Calculated properties

Within PW91, tetragonal Ge₃Ru₂ is found to have an effective mass of electrons of 1.96 m₀. Measurements on N4Si3 (amorphous) find an electron mass of 0.5 m_e (film, approximate value). β-N₄Si₃ was studied in DFT-PBE, where its effective mass of electrons equals 0.50 m₀. Within GFN1-xTB (tight binding), C₈Si₇Sn (space group R3m) (biaxially strained by +0.5% in the (0001) plane) is found to have an effective mass of electrons of 0.72 m₀. InN₈Sc₇ (space group C2/m) (+2.25% uniaxial deformation along [010], cell otherwise fixed) was studied in DFT-PBE, where its effective mass of electrons equals 0.30 m₀. BaO₆PbTi₂ (space group Amm2) was studied in DFT-PBEsol, where its effective mass of electrons equals 0.75 m₀. Within TASK, FeRuTe₄ (space group P2/m) is found to have an effective mass of electrons of 1.22 m₀. Within DFT-PBEsol, GeSi₄ (space group R3m) (biaxially strained by -0.75% in the (0001) plane) is found to have an effective mass of electrons of 0.26 m₀. Within DFT-PBE, Sn3Si5 (space group P-43m) is found to have an effective mass of electrons of 0.17 m₀. In experiments on SrTiO3 (Pm-3m), the electron mass is 1.5 mₑ (a cyclotron mass, at a low temperature, by quantum oscillations, on electron-doped single crystals). cubic SrTiO3 (space group Pm-3m) (+2% uniaxial strain along [001]) was studied in optB88-vdW, where its effective mass of electrons equals 0.59 m₀. Within DFT-PBEsol, Sn4S5Se3 (space group Cm) is found to have an effective mass of electrons of 0.34 m₀. Within PBE+D3, a two-dimensional structure of GaIn₃Se₂Te₂ (in-plane uniaxial ε = +1%, ⊥ shortest lattice translation) is found to have an effective mass of electrons of 0.18 m₀. LaNbO₄ (space group Cmmm) (in the YNbO₄ lattice) was studied in RPBE, where its effective mass of electrons equals 0.80 m₀. HfPtS₂Se₂ (space group Pm) was studied in PBE+D3(BJ), where its effective mass of electrons equals 0.50 m₀. Within PBE+D3(BJ), NaMgBO3 (space group C2/c) is found to have an effective mass of electrons of 0.47 m₀. Within DFT-PBEsol, La3Si2N3O4 (space group I-4m2) (on the lattice of La3Ti2N3O4) is found to have an effective mass of electrons of 0.38 m₀. Within DFT (LDA), GaAlN2 (space group Pmn21) (+2.4% uniaxial strain along [100]) is found to have an effective mass of electrons of 0.25 m₀. Within DFT-PBE, Ge₃N₈SiZn₄ (space group P1) (-2.4% [010] uniaxial strain) is found to have an effective mass of electrons of 0.22 m₀. GeS₄Sb₂ (space group R3m) was studied in rVV10 (remark: doubtful: the gap is so narrow that the bands may be inverted), where its effective mass of electrons equals 3.13 m₀. Hf2ZrTiO8 (space group Pmm2) (at 1.5 GPa) was studied in SCAN (remark: doubtful), where its effective mass of electrons equals 3.35 m₀. Within BLYP, LiMgP (space group P4/nmm) is found to have an effective mass of electrons of 0.48 m₀. Mg₂O₆SiTi (space group R3) was studied in mBJ (remark: doubtful), where its effective mass of electrons equals 3.57 m₀. Within PBE+D3(BJ), PtS₅SeSn₂ (space group P3m1) (+0.5% [0001] uniaxial strain) is found to have an effective mass of electrons of 0.38 m₀. AlB₂N₂P (space group P3m1) was studied in DFT-PBE, where its effective mass of electrons equals 0.41 m₀. SrC2-II (space group C2/c) was studied in rSCAN, where its effective mass of electrons equals 0.52 m₀. Within DFT (LDA), Al₃GaSe₆ (space group R3) is found to have an effective mass of electrons of 0.08 m₀. Within DFT-PBE, Al₂HfO₆Sr (space group Imm2) (biaxially strained by +1.6% in the (001) plane) is found to have an effective mass of electrons of 1.25 m₀. Ag₂LiNaTe₂ (space group P3̄m1) was studied in DFT-PBE, where its effective mass of electrons equals 0.08 m₀. GaIn₃O₆ (space group R3) was studied in DFT-PBEsol, where its effective mass of electrons equals 0.17 m₀. O₆Pb₂SnZr (space group Pmm2) was studied in DFT-PBEsol, where its effective mass of electrons equals 0.35 m₀. STeW (space group Cm) (-1.6% [100] uniaxial strain) was studied in PBE+D3(BJ) (remark: doubtful), where its effective mass of electrons equals 0.54 m₀. MgHgS2 (space group P-4m2) was studied in PBE+D4, where its effective mass of electrons equals 0.15 m₀. LiCuCl2 (space group R-3m) (at 3 GPa) was studied in DFT (LDA), where its effective mass of electrons equals 0.37 m₀.